We ran HSE06@PBE on SnGeSi2O8 (space group Pm) (-2% biaxial strain in the (001) plane) and found that its computed Eg (direct) is 4.487 eV.
When Ba2TiO4 (space group I4/mmm) (on the lattice of Sr2TiO4) is calculated with PBEsol, the average nearest-neighbor distance ⟨dNN⟩ is 2.091 Å and the average nearest-neighbor distance at the 9-coordinate Ba site is 2.684 Å.
We ran HSEsol on alpha-cristobalite SiO2 (space group No. 92) (+3.6% biaxial strain in the (001) plane) and found that its computed energy gap is 7.20 eV. Measurements on unstrained SiO2 (phase not stated) find a band gap of 9.0 eV (indirect).
We ran PET-OMat-S (machine-learned potential) on cubic SrNbO3 (-1% uniaxial strain along [001]) and found that its cell volume per atom is 13.6 Å³ per atom. Measurements on unstrained SrNbO3 (Pnma) find a volume of 13.07 Å³/atom (diffraction).
When a sheet of NiSnO2Cl2 (+1.5% uniaxial strain along a shortest lattice vector) is calculated with PBE+U, the largest local magnetic moment (spin contribution) is 1.735 μ_B.
We ran SevenNet-0 (machine-learned potential) on cubic MgLi2 (space group No. 227) (+1% biaxial strain in the (001) plane) (remark: without LO-TO splitting) and found that its top zone-centre optical mode is 456 cm⁻¹.
We ran LDA on hexagonal GeSe2 (space group No. 194) (remark: doubtful: it includes the strain energy of another functional's geometry) and found that its formation energy is 0.03 eV per atom. In the lab, GeSe2 (phase not stated) shows a formation enthalpy of -90 kJ/mol, or -0.311 eV/atom (298 K).
We ran PBE on MgO (+3% biaxial strain in the (001) plane, other dimensions held) and found that its static dielectric constant ε0 is 14.5. In experiments on unstrained MgO (Fm-3m), the static permittivity is 10 (298 K).
When monoclinic ordered Ga0.2Al0.8As (space group No. 8) is calculated with PBEsol (remark: doubtful), the conduction-band effective mass is 0.32 m_e.
We ran PBEsol on cubic ordered Ba0.5Sr0.5TiO3 (space group No. 225) (+3% uniaxial strain along [111], other dimensions held) (remark: doubtful) and found that its mh* (harmonic average over directions) is 1.157 m_e.
When orthorhombic ZnGeO2 (space group No. 36) is calculated with PBEsol, the mh* (harmonic average over directions) is 0.668 m_e.
We ran PET-OMat-S (machine-learned potential) on monoclinic ordered Sn0.25Ge0.75Se (space group No. 8) (+4.5% shear strain between [001] and [010]) and found that its E(ε) − E(0) is 6.489 meV atom⁻¹ and its shear stress is 1.817 GPa.